Calculated properties

| Formula | Space group | Case | Method | Remark | Result | observed |
|---|---|---|---|---|---|---|
| bromellite (beryllium monoxide) | - | (10-10) plane strained biaxially by -2% | DFT-r2SCAN | - | strain energy 9.550 meV/atom; direction-averaged in-plane stress σip (positive for tension) -10.91 GPa | - |
| PdCo₃Ni₂ | P-6m2 | -1.5% biaxial strain in (11-20), no Poisson relaxation | optB88-vdW | - | DOS near EF (about ±0.2 eV) 1.072 states/eV per atom; spin polarization near the Fermi level -70.95 %; maximum atom-resolved spin moment 1.726 μ_B | - |
| Al₄Co₆NbTa | I4/mmm | - | optB88-vdW | - | DOS near EF (about ±0.4 eV) 0.598 states/eV per atom; ΔE_mix vs. P4/mmm NbCo₃Al₂ and P4/mmm TaCo₃Al₂ -0.118 meV/atom | - |
| BiMgK | P4/nmm | pressurized to 8 GPa | GW (G0W0@r²SCAN) | - | calculated electronic band gap 2.17 eV | BiMgK (P4/nmm) at ambient pressure: band gap = 0.02 eV (single crystal, 5.2 K, scanning tunnelling spectroscopy) |
| Fe₃Ge | Pm-3m | uniaxial [111] strain of -1% | DFT-HSE06 | - | calculated electronic band gap 0.00 eV | - |
| Hg₄SSe₂Te | P3m1 | - | DFT-PBEsol | - | calculated electronic band gap 0.00 eV | - |
| strontium hafnium oxide | Cmcm | +2% biaxial strain in (001), no Poisson relaxation | DFT-r2SCAN | without LO-TO splitting | highest phonon wavenumber at q = 0 (without LO–TO splitting) 789 cm⁻¹ | - |
| V₂ZrCN₂ | Imm2 | - | DFT-r2SCAN | - | heat of formation -1.12 eV per atom | - |
| Ga₃MgBa | I-4m2 | - | DFT-PBEsol | - | C33 77.86 GPa; C44 45.54 GPa; polarization-averaged intraband plasma energy 3.979 eV; in-plane Drude plasma frequency 4.263 eV; bare c-axis plasma frequency ωp,c 3.337 eV; direction-averaged resistivity scaling figure of merit (ρ0λ) 20.15 10⁻¹⁶ Ω m² | - |
| KNaBa2Br6 | R3 | -1.5% biaxial strain in the (0001) plane | optPBE-vdW | - | strain energy 1.132 meV/atom; direction-averaged in-plane stress σip (positive for tension) -0.290 GPa | - |
| aluminium monoselenide | Fm-3m | - | DFT (LDA) | without LO-TO splitting | highest phonon wavenumber at q = 0 (without LO–TO splitting) 152 cm⁻¹ | - |
| MgSc₂Si₂ | P4/mbm | - | DFT-r2SCAN | - | e-ph resistivity at 300 K (I ∥ ab) 35.76 micro-ohm cm; ρc (phonon-limited, 300 K) 21.55 micro-ohm cm; e-ph coupling constant 0.199; average distance an electron travels between collisions at 300 K 10.27 nm | - |
| Hf₂Ba₃S₇ | I4/mmm | - | optB88-vdW | - | hole effective mass mh* harmonically averaged over directions 0.786 m₀ | - |
| Ba2BiI | R-3m | - | DFT-PBEsol | - | lowest zone-center optical phonon frequency (negative if imaginary) 54.24 cm⁻¹ | - |
| Ca3Cd2Cu2As4 | P-3m1 | on the lattice of Ca3Mg2Cu2As4 | DFT (LDA) | - | calculated smallest valence-to-conduction band gap at the same k-point 0.162 eV | - |
| CdZnMgGe₃As₆ | P1 | - | DFT-PBEsol | - | speed of sound (longitudinal, polycrystalline) 4.344 km s⁻¹; transverse sound velocity vt of the polycrystalline aggregate 2.264 km s⁻¹; Debye temperature ΘD from the average sound velocity 261.6 K | - |